First-principles data

Formula	Symmetry	Case	expt.	Theory	Remark	Result
fcc Y	Fm-3m, No. 225	-	Y (P63/mmc): volume = 33.79 Å³/atom (diffraction)	revTPSS	-	volume 31.7 Å³ per atom
WMo3N4	P2/m	-1.2% biaxial strain in the (010) plane	-	DFT-r2SCAN	-	volume 9.8 Å³ per atom
Ga2TeS	Fmmm, No. 69	-	-	PET-MAD-S 1.6 (machine-learned potential)	-	formation energy -0.38 eV per atom
GeSiO4	Cc, No. 9	-	-	rigid-ion Morse (force field)	doubtful: it relaxed to a cell whose proportions differ from the given one's by over 8%	volume 20.6 Å³ per atom
Pt2BC2	I4/mmm, No. 139	-	-	SevenNet-l3i5 (machine-learned potential)	-	elastic constant C44 0.71 GPa
BaSrHf2O6	P4/mmm, No. 123	under uniaxial strain of +2% in the [110] direction	-	PET-OMat-S (machine-learned potential)	doubtful: the cells may differ in a second way, such as a distortion that only some of them made, so their differences needn't come from the stated change	volume 14.6 Å³ per atom
α-Li2O	-	under biaxial strain of +3.6% in the (001) plane	-	GW (G₀W₀@PBE)	-	calculated smallest direct gap 6.993 eV
wurtzite AlN	-	-	band gap = 6.3 eV (2H wurtzite, direct)	GW (G₀W₀@PBE)	-	calculated band gap 5.63 eV